First-principles data

We ran rev-vdW-DF2 on 2H-WSSe and found that its computed minimum vertical band gap is 1.671 eV. When WSSe (alloy, P63/mmc) is measured, the optical gap is 1.77 eV (1 layer, micro-photoluminescence peak).
We ran DFT (r2SCAN) on Br4 Fe1 Rb1 (space group P4/mmm) and found that its ΔHf is -1.2 eV/atom.